In experiments on bulk KCl (Fm-3m), the band gap is 8.4 eV (direct). At the HSE06@PBE level, the (110) surface of rock-salt KCl [Fm-3m] (11.0 Å film) shows a calculated band gap of 5.59 eV.
Measurements on bulk BN (phase not stated) find a band gap of 6.4 eV (300 K, indirect). At the DFT-LDA level, the (10-10) surface of w-BN [P63mc] (8.9 Å film) shows a calculated band gap of 3.69 eV.
At the HSE06@PBE level, monoclinic Tl$_3$AsSeS$_2$ [#8] shows a calculated band gap of 1.25 eV.
Measurements on bulk ZnGaInO4 (R-3m) find a band gap of 3.5 eV (single crystal). At the DFT (PBEsol) level, the (11-20) surface plane of rhombohedral ZnGaInO$_4$ [#160] (5.0 Å film) shows a calculated band gap of 1.12 eV.
When bulk C (diamond, Fd-3m) is measured, the band gap is 5.6 eV. According to vdW-DF2, the (110) surface of C [Fd-3m] (18.9 Å film, hydrogen-capped) has a calculated band gap of 2.84 eV.
Measurements on GaTe0.5Se0.5 (alloy, monoclinic, C2/m) find a band gap of 1.8 eV (nanostructure, photoluminescence). At the DFT-LDA level, a sheet of Ga2TeSe [R3m] (2 layers) shows a calculated band gap of 0.81 eV.
Measurements on Al0.5In0.5N (alloy, wurtzite, P63mc) find an optical gap of 2.56 eV (film, sputtered on sapphire, degenerate n-type 10^20-10^21 cm-3, Burstein-Moss shifted). At the HSEsol level, the (11-20) surface of InAlN2 [R-3m] (7.7 Å film) (remark: doubtful: the step to a band edge, which was taken from another method's bands, may not hold here) shows a calculated band gap of 0.00 eV.
At the DFT (PBE) level, the (100) surface of TaW [P2/m] (3.8 Å film) shows a calculated band gap of 0.00 eV.
At the DFT (PBEsol) level, a freestanding sheet of Y$_4$ClF$_3$ shows a calculated band gap of 0.00 eV.
At the DFT (PBEsol) level, the (10-11) surface plane of hexagonal ordered Mg$_{0.75}$Cd$_{0.25}$ [#194] (7.4 Å film) shows a calculated band gap of 0.00 eV.
According to DFT (PBE), tetragonal AgCo$_2$Ta [#123] has a calculated band gap of 0.00 eV.
According to DFT (PBE), monoclinic PtCoSi$_2$ [#4] has a calculated band gap of 0.00 eV.
According to DFT (PBEsol), the (110) surface plane of orthorhombic NiPtRu$_2$ [#47] (8.7 Å film) has a calculated band gap of 0.00 eV.
At the DFT (PBEsol) level, rhombohedral ordered In$_{0.6}$Ga$_{0.2}$Al$_{0.2}$As [#160] shows a calculated band gap of 0.00 eV.
At the HSEsol level, the (11-20) surface plane of rhombohedral Al$_2$CS [#160] (10.4 Å film) shows a calculated band gap of 1.67 eV.
At the PBE+D4 level, rhombohedral ordered Mg$_{0.5}$Zn$_{0.375}$Cd$_{0.125}$Te [#160] shows a calculated band gap of 1.18 eV.